First-principles data

We ran PBEsol on Mn incorporated on the Si sublattice (Mn_Si) (site 1 of 3) in ordered Ge₀.₆₂₅Si₀.₃₇₅ (No. 160) (site fraction 1/12) (remark: doubtful) and found that its unit cell dimension c is 38.57 angstrom.

We ran PBEsol on HfSiS (No. 129) (remark: doubtful) and found that its unit cell dimension c is 7.974 angstrom. When it is measured, a = 3.52, c = 8 Å (tetragonal PbFCl type).

When Si₂CGe (No. 160) is calculated with PBE (remark: doubtful), the unit cell dimension c is 18.17 angstrom.

We ran r²SCAN on Ga incorporated on the Sn sublattice (Ga_Sn) in stannite-type Cu₂CdSnSe₄ (site fraction 1/4) (remark: doubtful: two programs disagree under PBEsol) and found that its unit cell dimension c is 11.47 angstrom and its per-atom volume change ΔV/V_0 is -1.724 %.